Simulation summary

galena (lead monosulfide), initially in the B1 phase; PET-OMAD-S (machine-learned potential); formation enthalpy: -0.6 eV atom⁻¹; vs expt.: formation enthalpy -100.4 kJ/mol (298 K)
L12 Pt3Y (Pm-3m); r2SCAN meta-GGA; formation enthalpy: -1.1 eV atom⁻¹; vs expt.: formation enthalpy -347.6 kJ/mol (direct synthesis calorimetry)
TaWN (P3m1); AM05; formation enthalpy: -0.5 eV atom⁻¹
A15 Nb3Sn (Pm-3n); revPBE; formation enthalpy: -0.1 eV atom⁻¹; vs expt.: NbSn0.3333 (alloy, Pm-3n): formation enthalpy -21.59 kJ/mol, or -0.1678 eV/atom (298 K, Knudsen effusion mass spectrometry at high temperature)
Nb2AlC MAX phase (P63/mmc, #194); DFT-LDA (remark: doubtful: it includes the strain energy of another functional's geometry); formation enthalpy: -0.6 eV atom⁻¹
HfNiGe (F-43m, #216); SCAN; formation enthalpy: -0.9 eV atom⁻¹
Hf3MoN4 (P-6m2); DFT (PBEsol); formation enthalpy: -1.4 eV atom⁻¹
HfTi2N3 (I4/mmm, #139); PW91; formation enthalpy: -2.0 eV atom⁻¹
Ti2InC (P63/mmc); MACE-MPA-0 (machine-learned potential); formation enthalpy: -0.7 eV atom⁻¹
HfVMoC2 (R3m); DFT (PBEsol); formation enthalpy: -0.5 eV atom⁻¹
NiCuAl (P3m1); DFT (PBEsol); formation enthalpy: -0.1 eV atom⁻¹
3R-calcium disilicide; MACE-MPA-0 (machine-learned potential); formation enthalpy: -0.4 eV atom⁻¹; vs expt.: CaSi2 (C12, R-3m): formation enthalpy -151 kJ/mol, or -0.522 eV/atom (298 K)
Ga2AlNAs2 (I-4m2); PET-OMAD-S+D3(BJ) (machine-learned potential); formation enthalpy: -0.2 eV atom⁻¹
CaPd5 (P6/mmm, #191); DFT (PBEsol); formation enthalpy: -0.3 eV atom⁻¹
WGeTa (I4mm); DFT (PBEsol); formation enthalpy: 0.0 eV atom⁻¹
ScInYN3 (P3m1, #156); DFT (PBEsol); formation enthalpy: -1.2 eV atom⁻¹